First-principles data

Ti3Mo3Co7 [R3m], +1.5% biaxial strain in the (11-20) plane / DFT (PBE) / computed energy gap 0.00 eV
AlBN2 [P-6m2] / GW (G0W0@PBEsol) / computed energy gap 4.40 eV
PbSn [I-4m2], at 2 GPa / DFT (LDA) / computed energy gap 0.00 eV
ScYAl2O6 [R32] / HSEsol / computed energy gap 5.83 eV
Ca4Nb2O9 [P-3m1], on the lattice of Sr4Nb2O9 / DFT (r2SCAN) / computed energy gap 3.44 eV
RuV3O8 [Cmmm], -1% uniaxial strain along [001] / DFT (PBEsol) / computed energy gap 0.00 eV
LuGa3O6 [Cm] / DFT (PBEsol) / computed energy gap 2.24 eV
cubic lead hafnate / HSE06@PBE / computed energy gap 3.52 eV [experimental value: PbHfO3 (perovskite, Pbam): band gap = 3.4 eV (optical measurement)]
PbZrTe3 [P4mm] / RPBE / computed energy gap 0.19 eV
TaNbSe5 [Cm], +3% uniaxial strain along [001], other dimensions held / AM05 / computed energy gap 0.48 eV
Cd2STe [P3m1], P3m1 order with 12% unlike pairs / HSE03 / computed energy gap 0.59 eV
CaBiS2F [P4/nmm] / rev-vdW-DF2 (remark: doubtful: the k-points may have missed a band edge, or a crossing of bands) / computed energy gap 0.85 eV
chalcopyrite cadmium silicon arsenide [I-42d], +4.5% biaxial strain in the (001) plane, other dimensions held / B3LYP (remark: doubtful: the step to a band edge, which was taken from another method's bands, may not hold here) / computed energy gap 0.00 eV [experimental value: unstrained CdSiAs2 (chalcopyrite, I-42d): band gap = 1.51 eV]
cubic cesium lead trifluoride, -0.5% uniaxial strain along [111] / HSE06@PBE / computed energy gap 3.28 eV
Si6C [R3m], -2.25% uniaxial strain along [11-20], other dimensions held / DFT (PBE) / computed energy gap 0.00 eV
Sr2HfZrO6 [I4/m], -0.5% biaxial strain in the (001) plane / DFT (PBE) / computed energy gap 3.85 eV
In8PAs7 [I-42m], at 2 GPa / DFT (r2SCAN) / computed energy gap 0.42 eV
ZrTiNbN3 [I4mm], -1% biaxial strain in the (001) plane / DFT (PBE) / computed energy gap 0.00 eV
8H-zinc sulphide [P63mc] / DFT (PBEsol) / computed energy gap 2.10 eV [experimental value: band gap = 3.83 eV (8H)]
Al3PAs2 [P3m1], at 4 GPa / r2SCAN+D3(BJ) / computed energy gap 1.64 eV
β-gallium(II) sulfide [P63/mmc], -2.25% biaxial strain in the (0001) plane / GW (G0W0@PBE) / computed energy gap 2.53 eV [experimental value: unstrained GaS (P63/mmc): band gap = 2.4 eV (approximate)]
β-silicon carbide / r2SCAN+D3(BJ) / computed energy gap 1.71 eV [experimental value: band gap = 2.2 eV (3C, bulk)]
ScGa4Al3N8 [Pm], -1% uniaxial strain along [100] / mBJ / computed energy gap 3.78 eV
CsLaNb2O7 [P4/mmm] / DFT (r2SCAN) / computed energy gap 2.04 eV